DFT results

At the CHGNet 0.3.0 (machine-learned potential) level, Mg4Zn3O7 (space group R3m) (at 8 GPa) shows an atomic volume of 9.4 Å³ per atom.
According to MACE-MPA-0 (machine-learned potential), RbTlBi2O4 (space group C2, #5) (uniaxially strained by +1% along [100]) has an atomic volume of 23.7 Å³ per atom.
At the PBE+D3(BJ) level, ordered Zr0.5Ti0.5SnS4 (space group P2/m, #10) (under biaxial strain of +0.8% in the (001) plane) shows an atomic volume of 21.6 Å³ per atom.
At the EAM (force field) level, FePtPdNi (space group R3m) shows an atomic volume of 13.1 Å³ per atom.
Measurements on Se (P3221) find a volume of 26.10 Å³/atom (diffraction). According to r2SCAN+D3(BJ), trigonal Se has an atomic volume of 26.6 Å³ per atom.
According to PET-OMat-S+D3(BJ) (machine-learned potential), MoSSe (space group P-6m2) (-2.25% biaxial strain in the (0001) plane) has an atomic volume of 17.9 Å³ per atom.
According to PET-MAD-S 1.6 (machine-learned potential), ordered Cs1.5Rb0.5LiInBr6 (space group R3m, #160) has an atomic volume of 32.7 Å³ per atom.
At the r2SCAN meta-GGA level, ordered PtGe0.375Si0.625 (space group Pm, #6) (uniaxially strained by -1% along [100]) shows an atomic volume of 15.6 Å³ per atom.
In experiments on KMgF3 (Pm-3m), the volume is 12.67 Å³/atom (diffraction). At the DFT (PBE) level, cubic perovskite KMgF3 shows an atomic volume of 13.3 Å³ per atom.
At the r2SCAN meta-GGA level, ordered Si0.5Ge2.5P4 (space group Pm, #6) (at 4 gigapascals) shows an atomic volume of 21.4 Å³ per atom.
At the GFN1-xTB (tight binding) level, CoNi4Si10 (space group R-3m, #166) (at 9 gigapascals) shows an atomic volume of 13.6 Å³ per atom.
At the rVV10 level, ScB2N3 (space group Fmm2, #42) shows an atomic volume of 10.2 Å³ per atom.
According to PET-MAD-S 1.6 (machine-learned potential), Ge3HfTi2O9 (space group Cmmm, #65) (at 2 gigapascals) has an atomic volume of 12.5 Å³ per atom.
When unstrained BaFCl (P4/nmm) is measured, the volume is 23.25 Å³/atom (diffraction). At the PET-OMat-S (machine-learned potential) level, BaFCl (space group P4/nmm) (-0.5% biaxial strain in the (100) plane) shows an atomic volume of 24.2 Å³ per atom.
Experimentally, KI (Fm-3m) has a volume of 44.09 Å³/atom (diffraction). At the PBE+D3(BJ) level, KI (space group Fm-3m) shows an atomic volume of 42.9 Å³ per atom.
According to DFT-LDA, ScZrCo2In (space group Cmmm, #65) (at 7.5 gigapascals) has an atomic volume of 15.1 Å³ per atom.